First-principles data

Ba-Hg-In-Sn compound Ba$_2$Hg$_2$InSn (P$\bar{6}$m2) by DFT-PBEsol → density ρ 7.92 g/cm³, N(E$_F$) 0.80 per eV per atom
epsilon-MoO$_3$ by hybrid DFT (HSE06) → theoretical minimum direct energy gap 4.29 eV [expt.: MoO3 (orthorhombic alpha-MoO3, Pnma): smallest direct gap 3.2 eV (nanostructure, diffuse reflectance spectroscopy)]
L12 HfAl$_3$ (Pm$\bar{3}$m) by anisotropic Eliashberg theory in PBEsol → critical temperature within the anisotropic Migdal–Eliashberg formalism 0.2 K
SnCl3 (P312) by r²SCAN+rVV10 → ΔH$_f$ -1.18 eV per atom